| Formula | Symmetry | System | experimental value | Functional | Remark | Result |
|---|---|---|---|---|---|---|
| LiSrZnF6 | P312, #149 | +0.75% (0001) biaxial strain | - | WC | without LO-TO splitting | highest zone-center phonon frequency 440 cm-1 |
| YHfPtPd | F-43m, #216 | - | - | DFT-r2SCAN | - | computed band gap 0.00 eV |
| orthorhombic BaSi2 | - | uniaxial strain ∥ [010]: -3%, transverse dimensions constant | BaSi2 (Pnma): smallest direct gap = 1.39 eV (film, 500 nm, 295 K, direct absorption edge from photocurrent spectrum) | PBEsol+D3 | - | computed smallest direct gap 0.863 eV |
| MgCd3S2Se2 | R3m, #160 | at 3 gigapascals | - | DFT (LDA) | - | volume 24.3 Å³/atom |
| Al2PAs | R3m, #160 | - | - | DFT-r2SCAN | - | computed band gap 1.72 eV |
| Cu2SiS3 | Cmc2_1, #36 | +2.25% (010) biaxial strain | - | DFT-PBEsol | doubtful | mean electronic relative permittivity 9.353; long-wavelength refractive index (mean over directions) 3.058 |
| LaAgNiZn | R3m, #160 | - | - | DFT-PBEsol | - | lowest optical phonon at the zone centre (negative if imaginary) 92.23 cm⁻¹; resistivity from phonons at 300 K (in the basal plane) 19.14 μΩ cm; resistivity from phonons at 300 K (along c) 51.21 μΩ cm; electron-phonon coupling constant λ 0.423; electrons' mean free path at 300 K 5.909 nm |
| BaLiIn3 | I-4m2, #119 | - | - | DFT-r2SCAN | - | density of states within about 0.2 eV of the Fermi level 0.405 states/eV per atom; shear modulus (Hill average) 24.70 GPa; Young's modulus (Hill average) 60.05 GPa; elastic constant C11 69.58 GPa; elastic constant C12 11.63 GPa; elastic constant C13 22.59 GPa |
| Ta3NbW2C3 | P3m1, #156 | - | - | DFT-PBEsol | without LO-TO splitting | highest zone-center phonon frequency 674 cm-1 |
| Ca2PtAu | P4/mmm, #123 | - | - | DFT-r2SCAN | - | resistivity times mean free path, ρλ (along c) 14.47 10⁻¹⁶ Ω m² |
| Ga2Al2P3N | R3m, #160 | - | - | DFT-PBEsol | doubtful: the gap is so narrow that the bands may be inverted | mean electron effective mass 0.14 m_e |
| HgPbF6 | R-3, #148 | - | - | DFT (LDA) | doubtful: it relaxed to a cell whose proportions differ from the given one's by over 8% | formation energy -1.90 eV/atom |
| Sn3CSi2 | Imm2, #44 | - | - | SG4 | doubtful: it relaxed to a cell whose proportions differ from the given one's by over 8% | formation energy 0.40 eV/atom |
| Be5Ti | P6/mmm, #191 | - | - | RPA@r²SCAN | - | formation energy -0.21 eV/atom |
| Hf2ZrTiO8 | Cmm2, #35 | - | - | DFT-HSE06 | - | computed smallest direct gap 4.304 eV |
| Ti2CAs | P6_3/mmc, #194 | - | - | SevenNet-0 (machine-learned potential) | without LO-TO splitting | highest zone-center phonon frequency 494 cm-1 |
| Li2Ga2S3Se | R3m | - | - | BEEF-vdW | - | formation energy -0.53 eV/atom |
| AgAuSn2 | P4/mmm, #123 | - | - | DFT (LDA) | - | density of states within about 0.2 eV of the Fermi level 0.436 states/eV per atom; shear modulus (Hill average) 4.17 GPa; Young's modulus (Hill average) 12.34 GPa; elastic constant C11 91.98 GPa; elastic constant C12 89.54 GPa; elastic constant C13 89.93 GPa |
| MgPtPd2 | P4/mmm | -2% biaxial strain in the (001) plane | - | DFT-HSE06 | - | computed band gap 0.00 eV |
| K2Cs2SSe | P4mm, #99 | - | - | DFT-PBEsol | - | computed smallest direct gap 1.851 eV |
| Ti4O | Pm-3m, #221 | - | - | DFT-PBEsol | - | volume 13.9 Å³/atom |
| P4Te3 | R-3m | - | - | DFT-PBEsol | - | lowest optical phonon at the zone centre (negative if imaginary) 64.53 cm⁻¹ |
| NbTaB2 | Pmc2_1, #26 | - | - | SG4 | - | density of states within about 0.2 eV of the Fermi level 0.206 states/eV per atom |
| TiSnTe4 | P3m1, #156 | - | - | DFT-HSE06 | - | computed band gap 0.00 eV |
| Sn2Ge9Si | P3m1 | - | - | DFT-PBEsol | - | volume 24.5 Å³/atom |
| CaClI | C2/m | at 0.5 GPa | - | HSE06+D3 | - | lattice constant a 13.96 Å; lattice constant b 4.316 Å; lattice constant c 7.356 Å; density 3.260 g/cm³; mean distance to the nearest neighbour 2.864 Å; shortest distance from I to its first shell of neighbours 3.118 Å |
| In2O3 | C2/m, #12 | - | - | DFT-r2SCAN | - | mean distance from In to its 6 nearest neighbours 2.221 Å |
| MnAg2 | P4/nmm | - | - | optB88-vdW | not the ground state | volume 16.3 Å³/atom |
| ScTaB4 | P6/mmm, #191 | with the lattice vectors of ScVB4 | - | DFT-r2SCAN | - | density of states within about 0.2 eV of the Fermi level 0.137 states/eV per atom; Drude plasma energy (mean over directions) 4.694 eV; Drude plasma energy (in the basal plane) 5.076 eV; resistivity times mean free path, ρλ (mean over directions) 18.22 10⁻¹⁶ Ω m²; resistivity times mean free path, ρλ (in the basal plane) 15.21 10⁻¹⁶ Ω m²; resistivity times mean free path, ρλ (along c) 30.17 10⁻¹⁶ Ω m² |
| BaSrAu4Ag2Zn4 | C2/m, #12 | at 6 gigapascals | - | DFT-HSE06 | - | volume 20.1 Å³/atom |
| Ca2SbBr | R-3m, #166 | - | - | DFT-HSE06 | - | computed smallest direct gap 1.538 eV |
| Ba3Fe2PbSe9 | P-3m1, #164 | - | - | DFT (LDA) | doubtful: it includes the strain energy of another functional's geometry | formation energy -0.83 eV/atom |